Crystal & Symmetry & Case & Functional & Atomic volume [Å³ per atom] & experiment \\
\hline
ordered Mg0.5Cd0.5S0.25Se0.75 & P3m1 & - & MS1 & 27.0 & - \\
W6Cu7 & R-3m & under uniaxial strain of +1% in the [1-100] direction & EAM (force field) & 13.9 & - \\
Mn2Co3Sn & P-3m1 & - & MACE-MPA-0 (machine-learned potential) & 12.9 & - \\
TaRhNi2 & P4/mmm & - & r²SCAN & 12.9 & - \\
Sr2Sc2O5 & P4/mmm & - & r²SCAN & 14.4 & - \\
NaNCO & R3m & -1.2% biaxial strain parallel to (0001) & SevenNet-0 (machine-learned potential) & 14.5 & unstrained NaNCO (R3m): volume 13.93 Å³/atom (diffraction) \\
MgVBr6 & R-3 & - & GGA-PBEsol & 25.3 & - \\
Pd9HfPb2 & P-3m1 & - & r²SCAN & 16.6 & - \\
L12 MnPt3 & Pm-3m & - & r²SCAN & 15.0 & volume 14.80 Å³/atom (diffraction) \\
Ti4WCo & Cmmm & - & r²SCAN & 15.3 & - \\
ordered BeGe0.5Si0.5As2 & I-4 & - & HSE & 19.2 & - \\
Cd4Ag5 & I4/mmm & - & SevenNet-0 (machine-learned potential) & 19.5 & - \\
Ge5Si4C & Imm2 & +0.5% biaxial strain parallel to (001) & SevenNet-l3i5 (machine-learned potential) & 19.7 & - \\
PbSnZnSe3 & I4mm & - & HSEsol & 25.2 & - \\
La5CoSn & P4/mmm & - & GGA-PBEsol & 27.9 & - \\
elpasolite Cs2KCrF6 & - & - & GGA-PBEsol & 17.9 & volume 18.25 Å³/atom (diffraction) \\